Within DFT-PBEsol, orthorhombic LaZnGe2 (space group Cmcm) is found to have a volume of 21 Å³ per atom.
Within DFT (r2SCAN), monoclinic La8AgCu2 (space group C2/m) is found to have a volume of 31 Å³ per atom.
Within DFT-PBEsol, tetragonal Hf5Ru4Zn (space group P4/mmm) is found to have a volume of 17 Å³ per atom.
monoclinic SrAg3Ga2 (space group C2/m) was studied in DFT-PBEsol, where its volume equals 21 Å³ per atom.
LiSrP (space group P63/mmc) was studied in hybrid DFT (HSE06), where its volume equals 22 Å³ per atom.
AsSe2 (space group C2/m) was studied in rVV10, where its volume equals 26 Å³ per atom.
rock-salt CdO was studied in r2SCAN+D3(BJ), where its volume equals 13 Å³ per atom. As measured, CdO (Fm-3m) has a volume of 12.95 Å³/atom (diffraction).
tetragonal PbGe3Te12 (space group I4/mmm) was studied in SG4, where its volume equals 29 Å³ per atom.